Al1 Cu2 Ga5 La2 [No. 38]
functional: r2SCAN
average volume per atom: 19.2 Å³/atom

F6 Pb1 V1 [No. 166]
functional: PBEsol
average volume per atom: 12.9 Å³/atom

TbCuC2 [Amm2]
functional: SevenNet-0 (machine-learned potential)
average volume per atom: 12.8 Å³/atom

Hg1 N2 [No. 12], at 2 GPa
functional: PET-OMAD-S+D3(BJ) (machine-learned potential)
average volume per atom: 17.0 Å³/atom

Al1 B2 Ru2 [No. 65]
functional: MACE-MPA-0 (machine-learned potential)
remark: doubtful: it relaxed to a cell whose proportions differ from the given one's by over 8%
average volume per atom: 10.3 Å³/atom

Bi1 Li1 Sr1 [No. 187]
functional: r2SCAN
average volume per atom: 30.4 Å³/atom

MoIrCo6 [P4/mmm]
functional: SOGGA
average volume per atom: 11.1 Å³/atom

Hf3 N8 Si3 [No. 146], +4.5% biaxial strain parallel to (0001)
functional: PET-OMAD-S (machine-learned potential)
average volume per atom: 12.3 Å³/atom

Re1 Te2 [No. 194]
functional: rev-vdW-DF2
average volume per atom: 26.0 Å³/atom

Al1 Ga3 Hg2 In2 [No. 71]
functional: LDA
average volume per atom: 20.5 Å³/atom

1T-PtS2, +3% biaxial strain parallel to (10-10)
functional: rVV10
average volume per atom: 19.8 Å³/atom
measured: unstrained PtS2 (P-3m1): volume = 18.26 Å³/atom (diffraction)

Ag1 Co1 [No. 166], +0.8% biaxial strain parallel to (0001)
functional: r2SCAN
average volume per atom: 14.5 Å³/atom

Au1 Cu1 Ni6 [No. 10]
functional: PET-OMat-S (machine-learned potential)
average volume per atom: 11.9 Å³/atom

chalcopyrite AgInSe2, +1% biaxial strain parallel to (110)
functional: PET-OMAD-S (machine-learned potential)
average volume per atom: 27.6 Å³/atom
measured: unstrained AgInSe2 (I-42d): volume = 27.00 Å³/atom (diffraction)

Mn2 V1 [No. 227]
functional: PBEsol
average volume per atom: 11.4 Å³/atom

Ba2 Bi2 O7 [No. 12], -2.4% biaxial strain parallel to (010)
functional: PET-MAD-S 1.6 (machine-learned potential)
average volume per atom: 21.3 Å³/atom

Hf3IrAg2Al3 [P-62m], at 12 GPa
functional: LDA
average volume per atom: 16.0 Å³/atom

F6 Ge1 K2 Mn1 [No. 148], -1% biaxial strain parallel to (0001)
functional: r2SCAN
average volume per atom: 15.4 Å³/atom

Al4 Co2 Cu1 Ni1 [No. 166]
functional: PET-OMat-S (machine-learned potential)
average volume per atom: 12.1 Å³/atom

Fe2WCSn [P4/mmm], +1% biaxial strain in the (001) plane
functional: PET-OMat-S (machine-learned potential)
average volume per atom: 13.3 Å³/atom

Ge1 Ni7 [No. 187]
functional: HISS
remark: doubtful: the cell isn't fully relaxed
average volume per atom: 12.1 Å³/atom

Al6 Ru2 Ta1 [No. 69]
functional: PET-OMat-S (machine-learned potential)
average volume per atom: 15.0 Å³/atom

W
functional: vdW-DF2
average volume per atom: 17.1 Å³/atom
measured: volume = 15.85 Å³/atom (298 K, diffraction)

Cu1 Mn1 Sc4 Se8 [No. 160]
functional: PET-OMat-S (machine-learned potential)
average volume per atom: 24.1 Å³/atom

Ru1 Sn5 U1 [No. 123]
functional: MACE-MPA-0 (machine-learned potential)
average volume per atom: 23.4 Å³/atom

Ga4 Sb2 Sn1 Te1 [No. 8]
functional: r2SCAN
average volume per atom: 29.6 Å³/atom

Al7 P6 Sb1 [No. 8]
functional: MS2
average volume per atom: 21.5 Å³/atom

W8 Zn1 [No. 139]
functional: PBEsol
average volume per atom: 15.5 Å³/atom

rhombohedral NiLa2MnO6 [R-3]
functional: optPBE-vdW
average volume per atom: 11.9 Å³/atom

F6 Ti1 Zn1 [No. 148]
functional: PBEsol
average volume per atom: 13.4 Å³/atom

Ni5 Pd5 Ta2 [No. 47], -1% [010] uniaxial strain
functional: PET-OMat-S (machine-learned potential)
average volume per atom: 13.7 Å³/atom

Ge2 Mo1 Zr2 [No. 127]
functional: PBEsol
average volume per atom: 17.5 Å³/atom